InAlPAs (space group P3m1), +0.5% biaxial strain in the (0001) plane
functional: SevenNet-0+D3(BJ) (machine-learned potential)
remark: without LO-TO splitting
highest phonon wavenumber at q = 0 (without LO–TO splitting): 398 cm⁻¹

CuAlTe2 (space group P3m1), -0.5% biaxial strain in the (0001) plane
functional: PET-MAD-S 1.6+D3(BJ) (machine-learned potential)
remark: without LO-TO splitting
highest phonon wavenumber at q = 0 (without LO–TO splitting): 383 cm⁻¹

barium tin titanium oxide (BaSnTi$_{2}$O$_{6}$) (space group Pmm2)
functional: PBEsol
remark: without LO-TO splitting
highest phonon wavenumber at q = 0 (without LO–TO splitting): 698 cm⁻¹

NaY$_{3}$S$_{3}$TeSe (space group P$\bar{6}$)
functional: SevenNet-0 (machine-learned potential)
remark: without LO-TO splitting
highest phonon wavenumber at q = 0 (without LO–TO splitting): 306 cm⁻¹

Cs2SnClI5 (space group I4mm)
functional: PW91
remark: without LO-TO splitting
highest phonon wavenumber at q = 0 (without LO–TO splitting): 251 cm⁻¹

rock-salt InN (space group Fm-3m), +1.5% uniaxial strain along [001], other dimensions held
functional: MACE-MPA-0 (machine-learned potential)
remark: without LO-TO splitting
highest phonon wavenumber at q = 0 (without LO–TO splitting): 213 cm⁻¹
observed: InN (F-43m): highest zone-centre phonon 457 cm⁻¹ (film, Raman scattering)

Fe4Co3Pd (space group Im-3m)
functional: PET-OMat-S (machine-learned potential)
remark: without LO-TO splitting
highest phonon wavenumber at q = 0 (without LO–TO splitting): 295 cm⁻¹

Fe$_{2}$CoNi$_{2}$ intermetallic (space group R$\bar{3}$m)
functional: EAM (force field)
remark: without LO-TO splitting
highest phonon wavenumber at q = 0 (without LO–TO splitting): 290 cm⁻¹

In2O (space group Pn-3m)
functional: r²SCAN
remark: without LO-TO splitting
highest phonon wavenumber at q = 0 (without LO–TO splitting): 324 cm⁻¹

Hg$_{2}$SSe (space group P3m1), biaxially strained by -2.25% in the (0001) plane
functional: PBEsol
remark: without LO-TO splitting
highest phonon wavenumber at q = 0 (without LO–TO splitting): 255 cm⁻¹

w-BN (space group P63mc), -1.5% uniaxial strain along [0001]
functional: r²SCAN
remark: without LO-TO splitting
highest phonon wavenumber at q = 0 (without LO–TO splitting): 1156 cm⁻¹
observed: unstrained BN (hexagonal, AA' stacking, P63/mmc): highest zone-centre phonon 1367 cm⁻¹ (infrared spectroscopy)

PbSi$_{6}$C (space group P1)
functional: PET-OMat-S (machine-learned potential)
remark: without LO-TO splitting
highest phonon wavenumber at q = 0 (without LO–TO splitting): 721 cm⁻¹

Al3PBiSb (space group P3m1)
functional: PBE
remark: without LO-TO splitting
highest phonon wavenumber at q = 0 (without LO–TO splitting): 402 cm⁻¹

cubic SbK$_{3}$
functional: PBE+D4
remark: without LO-TO splitting
highest phonon wavenumber at q = 0 (without LO–TO splitting): 114 cm⁻¹

calcium zinc oxide (CaZn$_{2}$O$_{3}$) (space group C2)
functional: rigid-ion Morse (force field)
remark: without LO-TO splitting
highest phonon wavenumber at q = 0 (without LO–TO splitting): 611 cm⁻¹

rock-salt HfN (space group Fm$\bar{3}$m)
functional: PBE
remark: without LO-TO splitting
highest phonon wavenumber at q = 0 (without LO–TO splitting): 490 cm⁻¹

ThAu$_{2}$Al$_{2}$ intermetallic (space group P4/nmm), biaxially strained by +0.75% in the (110) plane
functional: PBEsol
remark: without LO-TO splitting
highest phonon wavenumber at q = 0 (without LO–TO splitting): 342 cm⁻¹

layered perovskite Cs$_{3}$Sb$_{2}$Br$_{9}$, ε = +2% along [1$\bar{1}$00], all other strain components zero
functional: MACE-MPA-0+D3(BJ) (machine-learned potential)
remark: without LO-TO splitting
highest phonon wavenumber at q = 0 (without LO–TO splitting): 212 cm⁻¹
observed: unstrained Cs3Sb2Br9 (layered vacancy-ordered perovskite, P-3m1): highest zone-centre phonon 210 cm⁻¹ (powder, 300 K, Raman spectroscopy)

Li$_{2}$AgIn intermetallic (space group F$\bar{4}$3m)
functional: PET-OMat-S (machine-learned potential)
remark: without LO-TO splitting
highest phonon wavenumber at q = 0 (without LO–TO splitting): 330 cm⁻¹

cadmium zinc sulfide (Cd$_{3}$ZnS$_{4}$) (space group P$\bar{4}$3m), biaxially strained by +1% in the (001) plane
functional: PBE+D3
remark: without LO-TO splitting
highest phonon wavenumber at q = 0 (without LO–TO splitting): 309 cm⁻¹

Ca$_{2}$PI (space group R$\bar{3}$m), uniaxial [11$\bar{2}$0] strain of -1.2%
functional: PBE
remark: without LO-TO splitting
highest phonon wavenumber at q = 0 (without LO–TO splitting): 250 cm⁻¹

nickel silver copper antimonide (Ni$_{4}$AgCuSb$_{2}$) (space group Pm)
functional: PET-OMat-S (machine-learned potential)
remark: without LO-TO splitting
highest phonon wavenumber at q = 0 (without LO–TO splitting): 231 cm⁻¹

platinum nickel silicide (PtNi$_{4}$Si$_{5}$) (space group P4/mmm)
functional: MACE-MPA-0 (machine-learned potential)
remark: without LO-TO splitting
highest phonon wavenumber at q = 0 (without LO–TO splitting): 306 cm⁻¹

Al$_{2}$Ru intermetallic (space group P$\bar{3}$m1), at the lattice parameters of Al$_{2}$Cu
functional: PBEsol
remark: without LO-TO splitting
highest phonon wavenumber at q = 0 (without LO–TO splitting): 371 cm⁻¹

barium zirconium tin oxide (Ba$_{2}$ZrSnO$_{6}$) (space group P4/mmm), biaxially strained by +3.6% in the (110) plane
functional: PBEsol
remark: without LO-TO splitting
highest phonon wavenumber at q = 0 (without LO–TO splitting): 748 cm⁻¹

B2 ScRu (space group Pm$\bar{3}$m)
functional: r²SCAN
remark: without LO-TO splitting
highest phonon wavenumber at q = 0 (without LO–TO splitting): 217 cm⁻¹

CsTlTiH6 (space group P3m1)
functional: PBE
remark: without LO-TO splitting
highest phonon wavenumber at q = 0 (without LO–TO splitting): 1567 cm⁻¹

GeBi$_{4}$Te$_{7}$ (space group P$\bar{3}$m1), uniaxial [1$\bar{1}$00] strain of -1.5%
functional: rVV10
remark: without LO-TO splitting
highest phonon wavenumber at q = 0 (without LO–TO splitting): 140 cm⁻¹

rutile GeO2 (space group P42/mnm), +4.5% shear strain between [100] and [001]
functional: PBE
remark: without LO-TO splitting
highest phonon wavenumber at q = 0 (without LO–TO splitting): 788 cm⁻¹
observed: unstrained GeO2 (rutile-type, P42/mnm): highest zone-centre phonon 873 cm⁻¹ (300 K, micro-Raman spectroscopy)

rhombohedral Al4C3 (space group R-3m)
functional: PBEsol
remark: without LO-TO splitting
highest phonon wavenumber at q = 0 (without LO–TO splitting): 857 cm⁻¹
observed: highest zone-centre phonon 864.4 cm⁻¹ (powder, Raman)

P$_{2}$O$_{3}$ (space group Fd$\bar{3}$m)
functional: rev-vdW-DF2
remark: without LO-TO splitting
highest phonon wavenumber at q = 0 (without LO–TO splitting): 859 cm⁻¹

B2 ScAl, biaxially strained by -2.4% in the (001) plane
functional: PBE
remark: doubtful: differences from other cells or methods may come from unequal k-meshes, smearings or other settings; without LO-TO splitting
highest phonon wavenumber at q = 0 (without LO–TO splitting): 282 cm⁻¹